AlTaO4 [Pbcn, orthorhombic], (010)-oriented surface, 16.9 Å film | DFT (PBEsol) | electron affinity 3.88 eV
FeSi-type MnSi | DFT (PBEsol) | magnetic moment 0.47 μB/atom [experiment: saturation moment per atom = 0.2 μB (cubic B20, single crystal, SQUID magnetometry)]
GeBi2Te4 [R-3m, rhombohedral], two-dimensional crystal, 1 layer | r2SCAN meta-GGA | ionization potential 5.33 eV
β-PtAl, (110)-oriented surface, 15.3 Å film | WC | work function 4.86 eV
RhCo [P-6m2, hexagonal] | SevenNet-l3i5 (machine-learned potential) | formation energy 0.08 eV/atom
HfGeO4 [Cmmm] | DFT (PBE) | formation energy -2.44 eV/atom
ordered Mg0.75Cd0.25F2 [Pm-3m, cubic] | DFT (PBEsol) | mean electronic relative permittivity 2.308 | long-wavelength refractive index (mean over directions) 1.519 | birefringence (extraordinary less ordinary index) 0.000
Sb2S3 [C2/m], sheet, 2 layers | MACE-MPA-0+D3(BJ) (machine-learned potential) | cleavage energy 0.25 J/m2
Ba2ZnMoO6 [Fm-3m], neutral Zn-on-Mo antisite, 40-atom cell, from the pure elements | DFT-LDA (remark: doubtful: it includes the strain energy of another functional's geometry) | formation energy 9.81 eV
TiBrCl [P4/nmm, tetragonal] | TPSS (remark: doubtful) | electron effective mass 1.20 m_e
Cu15Al4 [P4/mmm], Li substituting for Cu (site 5 of 6), 3.33% Li | r2SCAN meta-GGA | lattice constant a 3.637 Å | lattice constant c 17.72 Å | mean distance from the doped site to its 12 nearest neighbours 2.593 Å | change in volume per atom 0.273 %
zinc-blende GaAs [F-43m, cubic], (110)-oriented surface, 8.0 Å film | HSEsol | computed band gap 1.61 eV [experiment: bulk GaAs (F-43m): band gap = 1.42 eV (300 K, bulk)]
Ga4Te2SeS [P3m1, trigonal] | PET-OMat-S+D3(BJ) (machine-learned potential) (remark: doubtful: the cell and its end members may not have kept one structure) | energy of mixing from Ga2TeSe and Ga2TeS in the P-6m2 structure 2.097 meV/atom
GeBi2S2Te2 [R-3m, rhombohedral], (10-11)-oriented surface, 10.6 Å film | MACE-MPA-0 (machine-learned potential) | surface energy -0.06 J/m2
Cs2PtCl6 [Fm-3m, cubic], selenium dopant on a chlorine site (Se(Cl)), 1 in 24 | r2SCAN0 | computed gap between filled and empty levels 2.660 eV | net spin moment of the cell 1 μB | largest spin moment on one atom 0.561 μB
NaTaO3 [Cmcm, orthorhombic], (100)-oriented surface, 14.4 Å film | DFT (PBEsol) | ionization potential 7.27 eV